Simulation summary

Crystal; Space group; Theory; Average volume per atom [Å³/atom]; expt.
Al12Na; I4/mmm, No. 139; DFT-r2SCAN; 17.6; -
SiTe; Cmcm; optB86b-vdW; 28.8; -
spinel Ga2MgO4; Fd-3m, No. 227; DFT-r2SCAN; 10.4; -
Si3Y; I4/mmm, No. 139; DFT-r2SCAN; 17.7; -
AgMgGaSe3; Cm; DFT-r2SCAN; 25.4; -
AgAl3As2Te2; C2; r2SCAN+rVV10; 26.2; -
Cr3Si-type Nb3Rh; -; DFT-r2SCAN; 17.1; volume 16.73 Å³/atom (diffraction)
BaO11Ta4; P6_322, No. 182; DFT-r2SCAN; 13.5; -
NiSc3Si3; C2/m, No. 12; r2SCAN+rVV10; 16.6; -
SrZn11; I4_1/amd, No. 141; DFT-r2SCAN; 15.9; volume 16.61 Å³/atom (298 K, diffraction)
AgBi2F12; P-1, No. 2; r2SCAN+D4; 14.6; volume 15.20 Å³/atom (diffraction)
HgSnTe4Tl2; I-42m, No. 121; r2SCAN+rVV10; 32.7; volume 31.54 Å³/atom (175 K, diffraction)
BLiO5U; P2_1/c, No. 14; r2SCAN+rVV10; 12.4; volume 12.58 Å³/atom (diffraction)
Cr7Tc; R-3m; DFT-r2SCAN; 12.9; -
CsNaO5Si2; Pna2_1, No. 33; DFT-r2SCAN; 15.7; volume 15.50 Å³/atom (diffraction)
CrTi2F9; Cm; r2SCAN+U; 14.8; -